Formula	Space group	System	Method	Remark	Result	measured
Cu2ZnSiTe2S2	C2	-	r2SCAN+rVV10	-	formation energy -0.38 eV per atom	-
Ni2HfSi2	I4/mmm	-	r2SCAN meta-GGA	-	bulk modulus 190 GPa	-
chalcopyrite ZnSiP2	I-42d	-	r2SCANh	-	static dielectric constant 10.7	static permittivity 11.52 (average over crystal directions)
Ga2CdS4	I-4	temperature: 300	Boltzmann equation in PET-MAD, on a structure that the potential relaxed and DFT didn't	-	share of the lattice thermal conductivity that is tunnelling between modes at 300 K by the Boltzmann equation in a learned potential 1.00 %; share of the heat-carrying phonons' scattering that is by four-phonon collisions at 300 K by the Boltzmann equation in a learned potential 10.0 %; free path beyond which half of the heat is carried at 300 K by the Boltzmann equation in a learned potential 129.7 nm; lattice thermal conductivity along a at 300 K by the Boltzmann equation in a learned potential 7.26 W/(m K); lattice thermal conductivity along b at 300 K by the Boltzmann equation in a learned potential 7.26 W/(m K); lattice thermal conductivity along c at 300 K by the Boltzmann equation in a learned potential 7.44 W/(m K)	-
SiS2	Fd-3m	-	r2SCAN meta-GGA	-	lattice thermal conductivity in its best direction at 300 K by the Boltzmann equation in r2SCAN 12.39 W/(m K)	-
Cu4Ni3	I4/mmm	-	r2SCAN meta-GGA	the magnetic order is undecided	net magnetic moment 0.19 μB per atom	-
Zn2HgSeS2	Cmc21	-	r2SCAN+rVV10	-	lattice thermal conductivity along a at 300 K by the Boltzmann equation in r2SCAN 1.67 W/(m K); lattice thermal conductivity along b at 300 K by the Boltzmann equation in r2SCAN 1.87 W/(m K); lattice thermal conductivity along c at 300 K by the Boltzmann equation in r2SCAN 2.49 W/(m K); free path beyond which half of the heat is carried at 300 K by the Boltzmann equation in r2SCAN 42.0 nm; mean lattice thermal conductivity with one isotope of each element at 300 K by the Boltzmann equation in r2SCAN 2.05 W/(m K); share of the heat-carrying phonons' scattering that is by four-phonon collisions at 300 K by the Boltzmann equation in r2SCAN 23.3 %	-
Na3Mg2SbS6	C2/m	-	HSE06 with independent particles, at long wavelengths	-	long-wave birefringence by independent particles on HSE06's bands 0.101; long-wave refractive index by independent particles on HSE06's bands 2.26	-
GaAu3Pd4	I4/mmm	-	r2SCAN+rVV10	-	bulk modulus 179 GPa	-
GaAs	-	(331) surface plane	r2SCAN+rVV10	may be polar	surface energy 1.13 J/m²	GaAs (F-43m): surface energy 0.76 J/m² (single crystal, (110) face, double cantilever beam)
ZnHg2O3	Cmc21	-	r2SCAN meta-GGA	-	bulk modulus 109 GPa	-
Rh4SnSb	Pmn21	-	r2SCAN, from the Fermi surface	-	mean plasma frequency 2.63 eV	-
Sc2GeTe4	C2/m	temperature: 600, bands: hse06, carriers: holes, doping: 19	strained cells' levels (r2SCAN, without spin-orbit coupling)	-	holes' deformation potential 1.4 eV	-
Y7In3N2	I4/mmm	-	r2SCAN meta-GGA	-	net magnetic moment 0.00 μB per atom	-
In4MnZnS8	Cm	-	an independent-particle absorption spectrum (r2SCAN+rVV10, shifted to HSE06's gap)	-	limiting solar efficiency of a film 30 nm thick 1.79 %; calculated height of the onset of absorption above the band gap 0.90 eV; birefringence at 589 nm 0.150; refractive index at 589 nm 2.58	-
Au2NbTa2	I4/mmm	-	the bands' velocities (r2SCAN, with PBEsol's spin-orbit correction)	-	plasma energy in r2SCAN, with any correction for spin-orbit coupling 4.03 eV	-
Rb2Pt(CN)4	Imma	-	HSE06 hybrid DFT	-	calculated least direct gap 3.82 eV; calculated band gap with spin-orbit coupling 3.59 eV; density 3.20 g/cm³; energy above competing phases -25 meV/atom	-
Zn2GaO2N	Cmc21	-	r2SCANh	-	static dielectric constant 9.2	-
SnIn2ZnP4	I-4	temperature: 600, bands: hse06, carriers: holes, doping: 19	phonons at Γ and the response to a field (r2SCAN)	-	static permittivity, as AMSET was given it 12.8; polar phonon's effective energy 41 meV	-
rock-salt MgSe	Fm-3m	-	derived from AMSET without the carriers' screening of phonons (r2SCAN's bands fitted to HSE06's, with spin-orbit coupling), and from the phonons' Boltzmann equation (r2SCAN)	-	peak figure of merit with holes at 600 K for the lattice scaled from 300 K 0.098	-
rock-salt InP	Fm-3m	(100) surface plane	r2SCAN meta-GGA	-	surface energy 0.48 J/m²	InP (F-43m): surface energy 0.86 J/m² ((110) face, fracture surface energy)
AlCuSeS	Cc	-	HSE06 hybrid DFT	-	net magnetic moment 0.00 μB per atom	-
D024 TiPt3	P63/mmc	(10-11) surface	r2SCAN meta-GGA	-	surface energy 2.23 J/m²	-
CoFe3	P4/mmm	-	r2SCAN meta-GGA	-	ratio of the second-greatest to the greatest of the three principal plasma energies 0.95; share of sunlight that a flat surface absorbs 39 %; transmittance of daylight through a film 10 nm thick 24 %; plasmonic quality −ε1/ε2 at 633 nm 0.04; reflectance at 633 nm 53 %; contrast of the reflectance between polarisations at 633 nm 2 points	-